Computed values

With r2SCAN, we obtain for L21 Pd2TiIn a formation energy of -0.6 eV per atom.
Calculations on inverse spinel nickel ferrite (space group Imma) with PBEsol yield a lattice constant a of 5.782 Å, a lattice constant b of 5.850 Å and a lattice constant c of 8.157 Å.
Calculations on ZnCr2Se4 (space group Fd-3m) with PBE0 yield a lattice constant a of 10.542 Å. Measurements on ZnCr2Se4 (Fd-3m) find a = 10.443 Å (cubic).
Calculations on honeycomb lithium iridate with vdW-DF3-opt2 yield a lattice constant a of 5.034 Å, a lattice constant b of 8.938 Å, a lattice constant c of 5.103 Å and a cell angle β of 108.96 degrees. Experiment gives it a = 5.175, b = 8.936, c = 5.119 Å (single crystal, 295 K, single-crystal X-ray diffraction, on the paper's own axes).
Calculations on marcasite-type iron diselenide with revPBE+D3 yield a formation energy of -0.5 eV per atom. In experiments on it, the formation enthalpy is -108.7 kJ/mol (powder, 298.15 K, assessed thermochemical data).
Calculations on Na2Ta4O11 (space group R-3c) with HSE06+D3 yield a calculated least direct gap of 5.26 eV. When it is measured, the smallest direct gap is 4.5 eV (powder, UV-vis diffuse reflectance).
With HSE06+D3, we obtain for tetragonal CsAuI3 perovskite (space group I4/mmm) a calculated least direct gap of 0.85 eV. When CsAuI3 (I4/mmm) is measured, the optical gap is 1.31 eV (distorted perovskite, optical reflectivity).
With vdW-DF-cx, we obtain for Cs2W3O9(TeO3) (space group P6_3) a volume of 16 Å³ per atom. Experiment gives it a volume of 16.03 Å³/atom (296 K, diffraction).
With optB88-vdW, we obtain for sodium beta-alumina (NaAl11O17) a volume of 11 Å³ per atom. In experiments on it, the volume is 10.53 Å³/atom (diffraction).
Calculations on L12 PdAu3 (space group Pm-3m) with HSE06+D3 yield a lattice constant a of 4.000 Å.
With vdW-DF3-opt2, we obtain for CuF (space group F-43m) a net magnetic moment of 0.0 μB per atom.
Calculations on KAg2PS4 (space group I-42m) with r2SCAN0 yield a formation energy of -0.7 eV per atom.
Calculations on matlockite-type lead fluorobromide with r2SCAN yield an elastic constant C44 of 20.2 GPa and an elastic constant C66 of 29.3 GPa.
Calculations on otavite (CdCO3) (space group R-3c) with SCAN, Reuss's bound, as under hydrostatic pressure yield a bulk modulus of 100 GPa. Experiment gives it a bulk modulus of 97 GPa (calcite structure, powder, 300 K, high-pressure energy-dispersive XRD).
With LDA, we obtain for β-tungsten oxide (W10O29) a lattice constant a of 11.987 Å, a lattice constant b of 3.760 Å, a lattice constant c of 23.463 Å and a cell angle β of 94.48 degrees. When it is measured, a = 12.08, b = 3.782, c = 23.62 Å (polycrystal, powder X-ray diffraction, on the paper's own axes).
Calculations on tetragonal BaTiO3 (space group P4mm) with SCAN yield a lattice constant a of 3.966 Å and a lattice constant c of 4.118 Å. When it is measured, a = 3.99, c = 4.03 Å (tetragonal perovskite).
Calculations on Eu3In2P4 (space group Pnnm) with HSEsol yield a volume of 25 Å³ per atom. Measurements on Eu3In2P4 (Pnnm) find a volume of 25.59 Å³/atom (90 K, diffraction).
Calculations on tetragonal spinel trimanganese tetraoxide with RPBE yield a formation energy of -1.6 eV per atom. Experiment gives it a formation enthalpy of -1386.6 kJ/mol (298 K).
Calculations on europium (space group Im-3m) with vdW-DF3-opt2 yield a lattice constant a of 4.260 Å.
Calculations on ferric selenite (space group P6_3/m) with revPBE+D3 (remark: D3 may have made this false) yield a spin moment of Fe of 3.66 μB.
With optB88-vdW, we obtain for vulcanite copper monotelluride (space group Pmmn) a formation energy of 0.0 eV per atom. When it is measured, the formation enthalpy is -23.5 kJ/mol (give or take 0.016, at 298 K, from the electromotive force of cells).
Calculations on orthorhombic tin monoselenide (space group Pnma) with AM05, Reuss's bound, as under hydrostatic pressure yield a bulk modulus of 29 GPa. As measured, it has a bulk modulus of 31.1 GPa (alpha-SnSe, GeS type, orthorhombic Pnma, synchrotron powder XRD in DAC).
Calculations on CuInTe2 (space group I-42d) with r2SCANh yield an elastic constant C33 of 68.1 GPa, an elastic constant C44 of 30.7 GPa and an elastic constant C66 of 31.0 GPa.
Calculations on tungsten oxytetrachloride (space group I4) with PBEsol, harmonic, on the crystal relaxed again in that (remark: relaxed again to a volume 9% larger than its ground state's) yield a highest phonon at Γ with LO-TO splitting of 884 cm⁻¹.
Calculations on marcasite-type osmium diphosphide with optB86b-vdW yield a volume of 15 Å³ per atom. Measurements on OsP2 (Pnnm) find a volume of 14.45 Å³/atom (120 K, diffraction).
With PBE0, we obtain for Cs2AgSbCl6 double perovskite (space group Fm-3m) a volume of 31 Å³ per atom. As measured, it has a volume of 30.32 Å³/atom (213 K, diffraction).
Calculations on Sc5Ge3 (space group P6_3/mcm) (with r2SCAN cell and atomic positions) with RPA yield a formation energy of -0.9 eV per atom.
With HSE06+D3, we obtain for lead sesquioxide (space group P2_1/c) a calculated band gap of 2.1 eV.
Calculations on TiBr4 (space group Pa-3) with r2SCAN yield a volume of 39 Å³ per atom. When it is measured, the volume is 35.67 Å³/atom (diffraction).
Calculations on inverse Heusler Fe2CoGa with LAK yield a lattice constant a of 5.872 Å.
With r2SCAN, corrected for spin-orbit coupling, we obtain for double perovskite strontium yttrium tantalate a formation energy of -3.5 eV per atom.
Calculations on sillenite bismuth silicon oxide with HSEsol yield an isotropic shear modulus of 33.9 GPa, an isotropic Young's modulus of 87.0 GPa, an isotropic Poisson's ratio of 0.284, an elastic constant C11 of 139 GPa, an elastic constant C12 of 31.5 GPa and an elastic constant C13 of 31.5 GPa. In experiments on it, the shear modulus is 33 GPa, the Young's modulus is 84 GPa, the Poisson's ratio is 0.28, the C11 is 128 GPa (cubic, single crystal) and the C12 is 30.2 GPa.